Benchmark for Na2Ti2Sb2O (I4/mmm)

### Volume
| source | value | notes |
|---|---|---|
| experiment | 20.40 Å³/atom | diffraction |
| AM05 | 20.05 Å³/atom | calculated |
| optB86b-vdW | 20.14 Å³/atom | calculated |
| PBE0 | 20.75 Å³/atom | calculated |
| DFT (PBE) | 20.72 Å³/atom | calculated |
| BLYP | 21.54 Å³/atom | calculated |
| DFT (PBEsol) | 19.94 Å³/atom | calculated |
| RPBE | 21.49 Å³/atom | calculated |
| DFT-LDA | 19.13 Å³/atom | calculated |
| hybrid DFT (HSE06) | 20.68 Å³/atom | calculated |
| revPBE+D3 | 19.2 Å³/atom | calculated |
| DFT (r2SCAN) | 20.48 Å³/atom | calculated |
| HSEsol | 19.95 Å³/atom | calculated |
| vdW-DF2 | 21.75 Å³/atom | calculated |
| revPBE | 21.34 Å³/atom | calculated |

### Debye temperature
| source | value | notes |
|---|---|---|
| experiment | 209 K | calorimetric, low-temperature heat capacity fit |
| DFT-LDA | 193 K | calculated |
| BLYP | 280 K | calculated |
| DFT (PBE) | 285 K | calculated |
| PBE+D3 | 290 K | calculated |
| revPBE+D3 | 291 K | calculated |
| rVV10 | 286 K | calculated |
| r²SCAN0 | 346 K | calculated |
| PBE0 | 334 K | calculated |
| revPBE | 285 K | calculated |
| B3LYP | 322 K | calculated |
| DFT (PBEsol) | 276 K | calculated |
| RPBE | 285 K | calculated |

### Lattice constant a
| source | value | notes |
|---|---|---|
| experiment | 4.16 Å | anti-K2NiF4 type, 150 K, powder neutron diffraction |
| experiment | 4.153 Å | diffraction |
| experiment | 4.144 Å | - |
| LAK | 4.215 Å | calculated |
| r²SCANh | 4.164 Å | calculated |
| r²SCAN+D4 | 4.158 Å | calculated |
| BEEF-vdW | 4.187 Å | calculated |
| MS2 | 4.142 Å | calculated |
| hybrid DFT (HSE06) | 4.198 Å | calculated |
| PBE0 | 4.204 Å | calculated |
| RPBE | 4.205 Å | calculated |
| DFT-LDA | 4.043 Å | calculated |
| r²SCAN+D3 | 4.146 Å | calculated |
| DFT (PBEsol) | 4.089 Å | calculated |
| BLYP | 4.212 Å | calculated |
| DFT (r2SCAN) | 4.168 Å | calculated |
| DFT (PBE) | 4.148 Å | calculated |